Computed values

compound & space group & system & functional & remark & ionization energy [eV] & expt. \\
\hline
Bi$_3$SbTe$_6$ & Cm, #8 & two-dimensional structure, 2-layer & HSE06@PBE & doubtful & 5.15 & - \\
alpha-GeSe & Pnma & sheet, 1 layer & RPBE & - & 4.43 & GeSe (orthorhombic (GeS-type, Pnma)): ionisation energy 5.47 eV (photoemission) \\
BiInSb$_2$Te$_6$ & Cm, #8 & two-dimensional structure, 1L & LDA & doubtful & 5.37 & - \\
Sn$_2$SbS$_2$I$_3$ & Cmc2$_1$, #36 & two-dimensional structure, 1L & rev-vdW-DF2 & - & 5.65 & - \\
HInO$_2$ & Pmn2$_1$, #31 & (110) surface plane, 13.6 Å thin film & r2SCAN & - & 6.76 & - \\
Ga4PAs3 & Cm & (010) surface, 4.0 Å film & HSE06@PBE & - & 5.72 & - \\
SnO$_2$ & P$\bar{3}$m1, #164 & two-dimensional structure, 3-layer & r2SCAN+D3(BJ) & - & 8.66 & SnO2 (P42/mnm): ionisation energy 8.6 eV \\
CdS & - & (11$\bar{2}$0) surface slab, thickness t ≈ 8 Å & LDA & - & 6.34 & - \\
CdBe4S3Se2 & R3m & (11-20) surface, 5.4 Å film & PBEsol & - & 6.21 & - \\
HfS3 & P21/m & sheet, 1 layer & optB86b-vdW & - & 6.04 & - \\
M'-YTaO$_4$ & - & (010) surface plane, 5.5 Å thin film & LDA & - & 7.78 & - \\
Mg3ZnO4 & P4/mmm & (110) surface, 8.5 Å film & PBE & - & 4.88 & - \\
In$_2$SbAs & Cm, #8 & (010) surface plane, 13.4 Å thin film & LDA & - & 4.75 & - \\
Li$_2$AuP & P6$_3$/mmc, #194 & (0001) surface plane, 3.9 Å thin film & r2SCAN+SOC & - & 1.46 & - \\
ZrGeO4 & I41/a & (001) surface, 10.5 Å film & SCAN & - & 7.91 & - \\
Mg$_2$Ti$_3$O$_8$ & C2/m, #12 & (100) surface plane, 14.6 Å thin film & PBE+U & - & 5.68 & - \\